Simulation summary

DFT (r2SCAN) gives CaAl2O4 (P63mc, no. 186) (remark: without LO-TO splitting) a maximum zone-center phonon frequency (no LO-TO splitting) of 1132 1/cm. DFT (r2SCAN) predicts that K2NaPO4 (Pnma, no. 62) (remark: without LO-TO splitting) has a maximum zone-center phonon frequency (no LO-TO splitting) of 1086 1/cm. DFT (r2SCAN) gives 10H-SiC (P3m1, no. 156) (remark: without LO-TO splitting) a maximum zone-center phonon frequency (no LO-TO splitting) of 965 1/cm. Measurements on SiC (3C (zinc blende), F-43m) find a highest zone-centre phonon of 797.5 cm⁻¹ (292 K, FTIR reflectance). r²SCANh predicts that Rb4NaLu3Ta2O12 (P21) (remark: without LO-TO splitting) has a maximum zone-center phonon frequency (no LO-TO splitting) of 721 1/cm. DFT (r2SCAN) gives Al4Si3N8 (P3m1, no. 156) (remark: without LO-TO splitting) a maximum zone-center phonon frequency (no LO-TO splitting) of 1001 1/cm. HSEsol gives P (Cmc21, no. 36) (remark: without LO-TO splitting) a maximum zone-center phonon frequency (no LO-TO splitting) of 497 1/cm. In experiments on P (orthorhombic A17 black phosphorus, Cmce), the highest zone-centre phonon is 467 cm⁻¹ (Raman). r²SCAN+U gives TiVO3 (R3c, no. 161) (remark: without LO-TO splitting) a maximum zone-center phonon frequency (no LO-TO splitting) of 644 1/cm. PBEsol+U predicts that RbMnZrF7 (Cmcm, no. 63) (remark: without LO-TO splitting) has a maximum zone-center phonon frequency (no LO-TO splitting) of 575 1/cm. r²SCAN+U predicts that BaMnAlF7 (C2/c, no. 15) (remark: without LO-TO splitting) has a maximum zone-center phonon frequency (no LO-TO splitting) of 653 1/cm. DFT (r2SCAN) gives AgSbO3 (Fd-3m) (remark: without LO-TO splitting) a maximum zone-center phonon frequency (no LO-TO splitting) of 818 1/cm. r²SCAN+U gives Ca4CrTiV2O12 (P-1, no. 2) (remark: without LO-TO splitting) a maximum zone-center phonon frequency (no LO-TO splitting) of 806 1/cm. r²SCANh predicts that Li7Nb7WO24 (R3, no. 146) (remark: without LO-TO splitting) has a maximum zone-center phonon frequency (no LO-TO splitting) of 876 1/cm. r²SCAN+rVV10 predicts that SbS2 (P21/c, no. 14) (remark: without LO-TO splitting) has a maximum zone-center phonon frequency (no LO-TO splitting) of 453 1/cm. r²SCANh gives NdNbO4 (P2/c, no. 13) (remark: without LO-TO splitting) a maximum zone-center phonon frequency (no LO-TO splitting) of 813 1/cm. PBEsol+U predicts that Ruddlesden-Popper Sr2MnO4 (remark: without LO-TO splitting) has a maximum zone-center phonon frequency (no LO-TO splitting) of 526 1/cm. r²SCAN+U gives YWO4 (Cmmm, no. 65) (remark: without LO-TO splitting) a maximum zone-center phonon frequency (no LO-TO splitting) of 828 1/cm. B3LYP predicts that Ti3SnO8 (Immm) (remark: without LO-TO splitting) has a maximum zone-center phonon frequency (no LO-TO splitting) of 789 1/cm. DFT (r2SCAN) gives columbite CaNb2O6 (remark: without LO-TO splitting) a maximum zone-center phonon frequency (no LO-TO splitting) of 906 1/cm. Experiment gives it a highest zone-centre phonon of 904 cm⁻¹ (powder, FT-Raman at room temperature). DFT (r2SCAN) predicts that CuCo4InSe8 (F-43m, no. 216) (remark: without LO-TO splitting) has a maximum zone-center phonon frequency (no LO-TO splitting) of 293 1/cm. DFT (r2SCAN) predicts that Be2PN3 (Cmc21, no. 36) (remark: without LO-TO splitting) has a maximum zone-center phonon frequency (no LO-TO splitting) of 1026 1/cm. HSEsol predicts that Ga2AlAs3 (C2, no. 5) (remark: without LO-TO splitting) has a maximum zone-center phonon frequency (no LO-TO splitting) of 374 1/cm. hybrid DFT (HSE06) gives BaZnBe2(BO3)2F2 (P-3, no. 147) (remark: without LO-TO splitting) a maximum zone-center phonon frequency (no LO-TO splitting) of 1276 1/cm. r²SCANh gives LaAgTi2O6 (Cmmm, no. 65) (remark: without LO-TO splitting) a maximum zone-center phonon frequency (no LO-TO splitting) of 839 1/cm. r²SCAN+U gives Cu3Be2B6O14 (P-43m, no. 215) (remark: without LO-TO splitting) a maximum zone-center phonon frequency (no LO-TO splitting) of 1363 1/cm.